Computed values

## cubic ZrRuBeSi(210) surface in No. 216
PBEsol results
remark: may be polar
γ_surf: 1.8 J/m2

## orthorhombic In3GaSe3(311) surface in No. 58
r2SCAN+rVV10 results
remark: perhaps lowered by a distortion
γ_surf: 0.5 J/m2

## rhombohedral CdInO2(01-12) surface in No. 166
r2SCAN results
remark: perhaps lowered by a distortion
γ_surf: 0.1 J/m2

## triclinic VO2 (vanadium dioxide) in No. 2
r2SCAN+U results
K_0: 168 GPa
experimental value: VO2 (monoclinic M1, P21/c): bulk modulus 194 GPa (single crystal, 300 K, single-crystal XRD equation of state)

## Pb2InTe2Br in Cmcm
r2SCAN+rVV10 results
theoretical density: 7.10 g/cm³
E_compound − E_competing phases: 58 meV/atom
cohesive energy per atom: 3.08 eV/atom

## Gd2V2O2Se3 in C2/m, (20-3) surface
r2SCAN results
ionization energy: 3.8 eV

## orthorhombic K2Si2O5 (potassium disilicate) in No. 67
r2SCAN results
ΔH_f: -2.7 eV/atom
experimental value: K2Si2O5 (phase not stated): formation enthalpy -593.5 kcal/mol (298 K, crystalline, from the elements)

## BaGa2Te4 in I422
r2SCAN+rVV10 results
shear elastic modulus: 17 GPa
E: 41 GPa

## RhTa2F12·2H2O in P-1
r2SCAN+rVV10 results
max. atomic moment: 0.72 μB
saturation magnetic polarisation J_s: 0.00 T
energetic preference for ferromagnetism over the lowest-lying alternative ordering: -1 meV per magnetic atom

## LiSiAsSe in Pca21
r2SCAN+rVV10 results
ΔH_f: -0.7 eV/atom

## Zr3O in C2/m
r2SCAN results
net magnetization: 0.0 μ_B/atom

## Mg2Ti7O15 in P21/m
r2SCAN results
average volume per atom: 11 Å³/atom

## orthorhombic Pt3PbSb2 in No. 63
r2SCAN results
K_0: 126 GPa

## orthorhombic ZrAs (zirconium monoarsenide) in No. 63
r2SCAN results
theoretical density: 7.01 g/cm³
E_compound − E_competing phases: 281 meV/atom
cohesive energy per atom: 5.32 eV/atom
N(E_F): 0.72 per eV per atom

## trigonal ScInAl2O6(11-20) surface in No. 164
r2SCAN results
γ_surf: 1.5 J/m2

## triclinic Sc2Zr5GeSe14 in No. 1
r2SCAN results
ΔH_f: -1.5 eV/atom

## hexagonal W2Co3Ge(10-10) surface in No. 194, no spin
PBEsol results
γ_surf: 2.8 J/m2

## Co8Ge7B in Pm
r2SCAN results
net magnetization: 0.0 μ_B/atom

## orthorhombic Tl2ZrO3 in No. 63
HSEsol results
net magnetization: 0.0 μ_B/atom

## Ba2ThSn2P4 in P-3m1
r2SCAN+rVV10 results
net magnetization: 0.0 μ_B/atom

## tetragonal Pb2ZnSi2O7 in No. 136
r2SCAN results
optical permittivity ε_opt: 3.78
lowest optical phonon frequency ω_opt(Γ): 23 cm^-1
highest Γ-point phonon frequency including LO–TO splitting: 1058 cm^-1

## trigonal Ac4CdP4Te in No. 156
r2SCAN results
ΔH_f: -1.5 eV/atom

## GaSi3Sb in Cc
r2SCAN+rVV10 results
net magnetization: 0.0 μ_B/atom

## tetragonal CsAg2Te2(001) surface in No. 139, slab: large
the study of adsorption in BEEF-vdW (on RPBE's structures) results
BEEF-vdW ensemble spread in ΔE_ads(HCOO): 0.38 eV